Crystal	Symmetry	Case	observed	Method	Remark	Result
GePbC2	P3m1	-	-	PET-OMat-S (machine-learned potential)	-	mean atomic volume 16.1 A^3/atom
Sr3In2Ge4	C2/m	-	-	DFT-r2SCAN	-	mean atomic volume 26.8 A^3/atom
Rh3Ni3Cu	Cm	-	-	HSE12s	-	electronic density of states near the Fermi level (within about 0.2 eV) 0.428 states/eV per atom; spin polarisation in the vicinity of the Fermi level -33.90 %; highest spin moment of any atom 1.444 μB
SnGe5Se6	P2/m	-	-	PET-OMat-S (machine-learned potential)	-	polycrystalline shear modulus in the Voigt-Reuss-Hill approximation 31.06 GPa; Hill Young's modulus E_H 78.15 GPa; Poisson's ratio (Hill) 0.258; longitudinal sound speed in the polycrystalline material 4.122 km/s; polycrystalline transverse sound velocity 2.354 km/s; Debye temperature Θ_D from the average sound velocity 271.6 K
TaTiSi2	R-3m	cell parameters taken from TaMoSi2	-	DFT-r2SCAN	-	average nearest-neighbor distance 2.521 Å; ⟨d_NN⟩ (Ti site, 6-fold coordination) 2.512 Å
Co3Cu5	P4/mmm	-	-	SCAN+rVV10	-	mean atomic volume 11.0 A^3/atom
MgLaAgGa2	I-4m2	-	-	r²SCAN-L	-	formation energy from the elements -0.48 eV/atom
HfNbMoS6	R3	-	-	DFT-HSE06	not the ground state; doubtful	theoretical band gap 0.32 eV
Pb2Zn3S2Se3	Imm2	-	-	PET-OMat-S (machine-learned potential)	-	mean atomic volume 27.6 A^3/atom
orthorhombic CaCl2	Pnnm	-	static permittivity 10.5 (deformed rutile)	DFT-PBEsol	-	static k value 7.2
BiMnO3	C2/c	nonmagnetic calculation	BiMnO3 (perovskite): density 8.43 g/cm³ (from unit-cell volume); BiMnO3 (C2/c): a = 9.541, b = 5.613, c = 9.863 Å (polycrystal, 300 K, neutron powder diffraction, on the paper's own axes)	DFT-r2SCAN	-	unit cell dimension a 9.394 Å; cell length b 5.342 Å; c 9.496 Å; density 9.250 g cm⁻³; average nearest-neighbor distance 2.006 Å
InAl2BAs4	Cm	-	-	LAK	-	directionally averaged hole effective mass (harmonic mean) 0.267 m0
Cs2MoI6	P-3m1	cell parameters taken from Cs2UI6	-	M06-SX	-	highest spin moment of any atom 1.844 μB
PdAu5Zn4	Cmmm	-	-	DFT-r2SCAN	-	density 14.35 g cm⁻³; average nearest-neighbor distance 2.682 Å; unit cell dimension a 4.236 Å; cell length b 17.42 Å; c 4.243 Å; ⟨d_NN⟩ (Zn site, 12-fold coordination) 2.792 Å
KTlAu2I4	I222	(010) biaxial strain, ε = -3.6%	-	DFT-PBEsol	-	mean atomic volume 35.2 A^3/atom
hcp Co	P63/mmc	under uniaxial strain of -1.6% in the [1-100] direction	unstrained Co (P63/mmc): ordered moment 1.71 μB (powder, for Co)	TM	-	electronic density of states near the Fermi level (within about 0.2 eV) 0.840 states/eV per atom; spin polarisation in the vicinity of the Fermi level -65.97 %; highest spin moment of any atom 1.629 μB; strain-induced change in total energy 2.466 meV per atom; uniaxial normal stress (compression negative) -4.400 GPa